Computed values

Within DFT (LDA), ordered In$_{0.5}$Al$_{0.5}$N in P$\bar{6}$m2, #187 is found to have a volume per atom of 12.4 Å^3/atom.

Within PET-OMAD-S (machine-learned potential), ordered Sn$_{0.2}$Si$_{0.3}$Ge$_{0.5}$ in R3m, #160 is found to have a θ$_D$^el of 292.1 K.

δ-tungsten mononitride was studied in DFT (LDA) (remark: without LO-TO splitting), where its highest-frequency Γ mode without LO–TO splitting equals 505 1/cm.

Measurements on unstrained C (diamond, Fd-3m) find a smallest direct gap of 7.3 eV (Γ25'v to Γ15c). Within non-SCC DFTB (tight binding), C in Fd-3m (+1.5% biaxial strain in the (111) plane, other dimensions held) is found to have a calculated min. direct gap of 7.356 eV.

Within DFT-PBEsol, SrHfSe3 in P4mm (remark: doubtful: the gap is so narrow that the bands may be inverted) is found to have a CBM effective mass of 0.21 m_e.

ordered Ge$_{0.75}$Si$_{0.25}$ in R3m, #160 ((0001) biaxial strain, ε = -1.5%) was studied in Tersoff (force field), where its elastic strain energy equals 6.112 meV atom⁻¹ and its average in-plane normal stress (+ tensile, − compressive) equals -3.037 GPa.

BaCdC$_2$O$_6$ in R$\bar{3}$m, #166 (lattice parameters set to BaMgC$_2$O$_6$ values) was studied in DFT-PBEsol, where its bulk modulus B$_0$ equals 132 GPa.

Within DFT (LDA), Rb2MnF4 in I4/mmm (+1.5% biaxial strain in the (001) plane, other dimensions held) is found to have a maximum spin magnetic moment on a single atom of 4.784 Bohr magnetons.

Within DFT (LDA), AgCu$_2$Al in R3m, #160 (remark: doubtful: it includes the strain energy of another functional's geometry) is found to have a ΔE$_f$ of -0.09 eV/atom.

V$_2$B$_3$ in Cmcm, #63 was studied in DFT-PBE, where its density of states within about 0.2 eV of the Fermi energy equals 0.405 states/eV per atom.

Within AM05, NaLiHgTe$_2$ in P$\bar{4}$m2, #115 (remark: without LO-TO splitting) is found to have a highest-frequency Γ mode without LO–TO splitting of 285 1/cm.

Experimentally, unstrained WS2 (P63/mmc) has a volume of 17.68 Å³/atom (diffraction). WS$_2$ (tungsten disulphide) in P6$_3$/mmc, #194 ((0001) biaxial strain, ε = -1.5%) was studied in PBE+D3(BJ), where its volume per atom equals 17.0 Å^3/atom.